First-principles data

compound	space group	method	volume [Å³ per atom]	experiment
rhombohedral HgI3Rb	R-3	r2SCAN	51	-
Ba2HfSnO6	Fm-3m	r2SCAN	14	-
NaMn2F6	Fdd2	r2SCAN+U	15	-
tetragonal B2Be7C2Si	P-4m2	r2SCAN+rVV10	8	-
LiFe2CrO4	C2	r2SCAN+U	9	-
trigonal Ca5MgPb3	P3m1	r2SCAN	35	-
NaAgO	I4/mmm	r2SCAN+rVV10	17	volume 17.43 Å³/atom (diffraction)
CsZn2InF6	Fm-3m	HSE06	15	-
monoclinic manganese(III) arsenate (MnAsO4)	C2/c	r2SCAN	12	MnAsO4 (P21/c): volume 11.89 Å³/atom (293 K, diffraction)
cubic Re7Si6U4	Im-3m	PBE	16	volume 16.36 Å³/atom (diffraction)
tetragonal Ba3In2O5Te	P4/mmm	HSE06	20	-
monoclinic Au2Br6ClRb	Cc	r2SCAN+rVV10	31	-
hexagonal AsLiSr	P-6m2	r2SCAN+rVV10	24	AsLiSr (Pnma): volume 23.13 Å³/atom (295 K, diffraction)
orthorhombic MnRuSi	Pnma	r2SCAN	14	-
monoclinic Ca2InO6Ru	C2/m	r2SCAN	12	-
triclinic Ge3Hf7O20	P1	r2SCAN	11	-
orthorhombic H6NO2P	Cmme	r2SCAN+D4	8	volume 8.55 Å³/atom (173 K, diffraction)
hexagonal Mo3Na2Se6W3	P-6	r2SCAN	22	-
hexagonal Cu3S2Tl	P63/mmc	HSE06	26	-
orthorhombic Mg2Se4Si	Pna21	r2SCAN	26	-
BaMn2Sb2	I4/mmm	r2SCAN+rVV10	28	-
scheelite-type PbWO4	I41/a	r2SCAN+rVV10	15	volume 14.99 Å³/atom (290 K, diffraction)
rhombohedral Cu8Ga9Sr2	R-3m	r2SCAN	16	-
orthorhombic silica (SiO2)	Immm	PBE	23	SiO2 (P3221): volume 12.54 Å³/atom (diffraction)
orthorhombic Be2Cl5I2Mo	Pma2	r2SCAN+U	31	-
monoclinic hafnium selenite (Hf(SeO3)2)	P21/c	PBE	17	-
monoclinic CrH2MnO4	P21/c	r2SCAN+U	8	-
cubic Cs2HgTe	Fm-3m	r2SCAN+rVV10	43	-
trigonal BC2N	P3m1	r2SCAN	6	-
tetragonal lanthanum tantalate (LaTaO4)	I41/amd	PBE	17	LaTaO4 (Cmc21): volume 13.70 Å³/atom (diffraction)
monoclinic BrCl6ITh2	C2	r2SCAN+rVV10	31	-
rhombohedral BiBr3Li4S2	R-3m	r2SCAN+D4	21	-